First-principles data

* GeSi2N4 (space group Pm), biaxially strained by +2.4% in the (001) plane: DFT-PBEsol me* 0.39 m_0
* InAuB2C2 (space group P-3m1): DFT-PBEsol density of states within about 0.2 eV of the Fermi energy 0.234 states/eV per atom
* PbS2 (space group I4/mcm), +0.5% biaxial strain in the (100) plane: DFT-r2SCAN strain energy per atom 0.208 meV per atom, average in-plane stress (σxx + σyy)/2 (tensile > 0) 0.312 GPa
* Y3TiO6 (space group P-62m), biaxially strained by +2% in the (0001) plane: DFT-r2SCAN density of states within about 0.2 eV of the Fermi energy 0.375 states/eV per atom, spin polarisation in the vicinity of the Fermi level 76.30 %, maximum spin magnetic moment on a single atom 0.655 Bohr magnetons, average in-plane stress (σxx + σyy)/2 (tensile > 0) 2.999 GPa
* CdHg2Te3 (space group C2): DFT-PBEsol cell volume per atom 29.9 A^3/atom
* Pb3F5Cl (space group Cmc21), pressurized to 4.5 GPa: DFT-PBEsol cell volume per atom 16.7 A^3/atom
* GaScN2 (space group R3m): DFT-PBEsol cell volume per atom 12.8 A^3/atom
* CaAgAs (space group P63/mmc): DFT-HSE06 computed band gap 0.44 eV
* Sn4CuAu3 (space group P-3m1), biaxially strained by +1% in the (0001) plane: DFT-PBE lattice constant a 4.403 Å, cell length c 10.93 Å, D_calc 10.22 g/cm^3, avg. NN distance rNN 2.768 Å, distance from tin to the closest atom in its first coordination shell 2.817 Å, maximum distance from Sn to its first-shell neighbors 2.922 Å
* RuNiSi2 (space group P4/mmm): DFT-PBEsol elastic stiffness coefficient c13 182.8 GPa, elastic stiffness coefficient c33 363.7 GPa, elastic stiffness coefficient c44 87.67 GPa, Voigt-Reuss-Hill Poisson ratio ν_VRH 0.347, longitudinal wave speed cL in a polycrystal 6.723 km s⁻¹, transverse acoustic velocity vT in polycrystalline form 3.251 km s⁻¹
* Al2GaP2As (space group Cm): AM05 cell volume per atom 21.5 A^3/atom
* V3Ge (space group P63/mmc): DFT-PBEsol magnetic moment per atom 0.03 μ_B/atom
* ordered Sn0.5Ge0.5Se (space group Cmc21), biaxially strained by +1.6% in the (100) plane: optB86b-vdW computed Eg^dir 0.417 eV
* Bi3InS3Se3 (space group R3m), biaxially strained by -1% in the (001) plane: PBE+D3(BJ) me* 0.18 m_0
* PbBi2Te4, 2D sheet: DFT-r2SCAN ionization potential 5.65 eV
* ordered Zn0.5Hg0.5Se0.5Te0.5 (space group R3m): PET-OMat-S (machine-learned potential) cell volume per atom 30.1 A^3/atom
* Ba4Cd3Cr2As6 (space group Cmcm): DFT-PBE cell volume per atom 27.7 A^3/atom
* baddeleyite-type NbNO, biaxially strained by +3% in the (001) plane: DFT (LDA) computed band gap 1.51 eV [measured: NbNO (P21/c): optical gap = 2.1 eV (at an unstated temperature, on a film)]
* InGaAlAs3 (space group Imm2): DFT-PBEsol cell volume per atom 24.5 A^3/atom
* Sr2FeBiO6 (space group Fm-3m): RPBE (remark: not the ground state) magnetic moment per atom 0.30 μ_B/atom
* ordered Ge0.5Si0.5O2 (space group Cmmm), lattice parameters set to SnSiO4 values: DFT-PBEsol (remark: without LO-TO splitting) top zone-centre optical mode 710 cm-1
* Pb2SnNb3O9 (space group P4/mmm), on the lattice of Pb2SnTi3O9: DFT-PBE avg. NN distance rNN 2.142 Å, ⟨dNN⟩ (Nb site, 6-fold coordination) 1.981 Å
* Na3As (space group P63/mmc): DFT (LDA) lowest optical phonon frequency at Γ (imaginary shown as negative) 66.13 cm-1
* ZrTi3Si8 (space group Amm2), -1.5% uniaxial strain along [100]: DFT-PBEsol (remark: doubtful: the average over energy may be far from the value at the Fermi level itself, and can even change the other way) density of states within about 0.4 eV of the Fermi energy 0.292 states/eV per atom
* W2B (space group I4/mcm), -2% biaxial strain in the (001) plane: DFT-PBE density of states within about 0.2 eV of the Fermi energy 0.545 states/eV per atom, strain energy per atom 16.96 meV per atom, average in-plane stress (σxx + σyy)/2 (tensile > 0) -11.15 GPa
* TaNO (space group C2/m), biaxially strained by -0.8% in the (001) plane: DFT-r2SCAN lattice constant a 12.98 Å, unit-cell parameter b 3.833 Å, cell length c 6.758 Å, D_calc 8.736 g/cm^3, avg. NN distance rNN 1.940 Å, distance from oxygen to the closest atom in its first coordination shell 1.913 Å [measured: TaNO (C2/m): a = 12.931, b = 3.874, c = 6.698 Å (powder X-ray diffraction, on the paper's own axes)]
* Nb3Mo3AgAl (space group Pmm2), uniaxial strain ε = +1.2% along [010]: DFT (LDA) density of states within about 0.2 eV of the Fermi energy 1.084 states/eV per atom
* MoReS4 (space group P-6m2): vdW-DF-cx (remark: doubtful: it includes the strain energy of another functional's geometry) E_f -0.90 eV per atom
* rutile-type ZrO2: GW (G0W0@LDA) computed Eg^dir 5.253 eV [measured: ZrO2 (monoclinic, P21/c): smallest direct gap = 5.3 eV (electron energy loss spectroscopy)]
* In4AsN3 (space group P-43m), +1.5% uniaxial strain along [001], other dimensions held: DFT-PBE strain energy per atom 1.406 meV per atom, σ (uniaxial, tension positive) 1.853 GPa
* Fe5Pt2Ni3 (space group P2/m): DFT-PBEsol distance from iron to the closest atom in its first coordination shell 2.451 Å, maximum distance from Fe to its first-shell neighbors 2.688 Å
* K2SbNbO6 (space group Fm-3m): MACE-MPA-0 (machine-learned potential) arithmetic mean of the Voigt and Reuss shear moduli 108.7 GPa, Young's modulus E in the Hill approximation 262.4 GPa, elastic stiffness coefficient c11 327.1 GPa, elastic stiffness coefficient c12 59.78 GPa, elastic stiffness coefficient c44 94.68 GPa, Voigt-Reuss-Hill Poisson ratio ν_VRH 0.206